Calculated properties

crystal	space group	system	theory	remark	result	observed
Sc8InSe6S6	Pm	-	r²SCAN	-	density ρ 3.89 g/cc; decomposition energy ΔEd (compound minus competing phases) 32 meV per atom; cohesion energy 5.17 eV atom⁻¹; density of states at the Fermi level 0.19 per eV per atom	-
K2BeC6H3	P-3c1	-	r2SCAN+rVV10	-	formation energy per atom -0.04 eV atom⁻¹	-
AgCa4Te5	P3m1	-	r²SCAN	-	density ρ 4.64 g/cc; cohesion energy 3.72 eV atom⁻¹; density of states at the Fermi level 0.431 per eV per atom	-
Lu2LaO3N	Pnma	-	r²SCAN	-	density ρ 9.57 g/cc; cohesion energy 6.91 eV atom⁻¹	-
BiInO3 (bismuth indate)	R-3	-	r2SCAN+rVV10	-	mean atomic volume 15.6 Å³/atom	BiInO3 (Pna21): volume 13.99 Å³/atom (diffraction)
YWMoO6	Pna21	-	r2SCAN+U+rVV10	-	mean atomic volume 12.2 Å³/atom	-
Cr5Ge3	Cc	-	r²SCAN	-	formation energy per atom 0.00 eV atom⁻¹	-
SnInPt(101) slab	P4/nmm	-	RPBE	-	energy of carbon adsorption with the revised Perdew–Burke–Ernzerhof (RPBE) functional 4.51 eV; ΔE_ads(CH3) at the RPBE level 0.88 eV; RPBE adsorption energy difference ΔE_C − ΔE_CH3 3.63 eV	-
Al6Sc4MgO16	Cm	-	HSE06	-	computed bandgap energy 6.07 eV	-
Zr3Sc3Bi2N4(010) slab	Pnnm	-	PET-MAD, on structures that it relaxed and DFT didn't	on (010), next to Sc and Zr	E_ads(dissociated H2O, adjacent fragments, MLIP//MLIP) -4.10 eV	-
ordered Mg0.2Cd0.2Zn0.6O	Pna21	-	HSE06	-	computed minimum vertical gap between the valence and conduction bands 2.55 eV; decomposition energy ΔEd (compound minus competing phases) 24 meV per atom	-
Ca2Hg5In	Amm2	-	r2SCAN+rVV10	-	shear modulus 11 GPa; Young's modulus 30 GPa	-
CoPt2Cu	R-3m	(0001) surface	RPBE	on the Cu side of (0001), next to Cu, at a higher saddle than the lowest, with the bond at 1.77 Å	DFT-RPBE transition state energy for dissociative chemisorption of O2 -0.46 eV	-
InCu5Si2Se8(-111) slab	P1	-	r²SCAN	-	γ_surf 0.38 J/m²	-
Ni15Mg8CuO24	Cm	-	r2SCAN+U	the magnetic order is undecided	largest local moment 1.67 μ_B; spontaneous magnetization 0.03 T	-
ThLa2Te5	Pnma	-	r²SCAN	-	bulk elastic modulus 48 GPa	-